Computed values

r2SCAN+rVV10 gives orthorhombic CsMgFeTe₃ (Cmcm) a largest atomic moment of 3.49 μB, a magnetisation of 0.00 T and a lead of parallel spins over the best other order of -237 meV per magnetic atom. DFT (r2SCAN) predicts that cubic GdCu₆O₈I (Fm3̄m) has a density of 6.60 g/cm³, an energy above competing phases of 3 meV/atom, a cohesive energy of 4.40 eV/atom and a states at Fermi level of 0.21 per eV per atom. r2SCAN+U predicts that Li7Co4O11 (P1) (remark: the magnetic order is undecided) has a largest atomic moment of 1.01 μB, a magnetisation of 0.07 T and a lead of parallel spins over the best other order of -6 meV per magnetic atom. DFT (PBE) predicts that tetragonal chromium sulfur bromide (P4₂/mmc) has a density of 4.13 g/cm³, an energy above competing phases of 46 meV/atom and a cohesive energy of 3.58 eV/atom. Experiment gives CrSBr (Pmmn) a density of 4.148 g/cm³ (single crystal, 100 K, X-ray density, single-crystal X-ray diffraction). hybrid DFT (HSE06) predicts that tetragonal MgNiO₂ (P4/mmm) has a largest atomic moment of 1.67 μB, a magnetisation of 0.00 T and a lead of parallel spins over the best other order of -126 meV per magnetic atom. DFT (r2SCAN) gives orthorhombic CuCo₂S₃ (C222₁) a volume of 17 Å³ per atom. DFT (PBE) predicts that orthorhombic GdCu₃ (Cmcm) has a formation energy of -0.2 eV per atom. hybrid DFT (HSE06) gives triclinic RbRa₂Nb₃O₁₀ (P1) a calculated band gap of 3.6 eV. DFT (r2SCAN) gives Sr7V2H2O9 (Immm) a largest atomic moment of 1.26 μB and a lead of parallel spins over the best other order of -100 meV per magnetic atom. DFT (r2SCAN) predicts that tetragonal HgMn(SCN)₄ (I4̄) has a net magnetic moment of 0.0 μB per atom. r2SCANh gives tetragonal SrCu₂O₂ (I4₁/amd) a net magnetic moment of 0.0 μB per atom. DFT (r2SCAN) predicts that tetragonal LiPaN₂ (I4₁/amd) has a net magnetic moment of 0.0 μB per atom. r2SCAN+U gives tetragonal Li₆Ni₅O₅F₆ (I4/mmm) a net magnetic moment of 0.0 μB per atom. r2SCAN+D4 predicts that alpha-tetraphosphorus pentasulfide has a volume of 25 Å³ per atom. Measurements on P4S5 (P21/m) find a volume of 23.20 Å³/atom (diffraction). hybrid DFT (HSE06) predicts that trigonal Rb₂TlLu(PO₄)₂ (P3̄m1) has a calculated band gap of 5.4 eV. r2SCAN+U gives cubic TlCr₂O₄ (Fd3̄m) a density of 7.20 g/cm³, an energy above competing phases of 139 meV/atom and a states at Fermi level of 0.13 per eV per atom.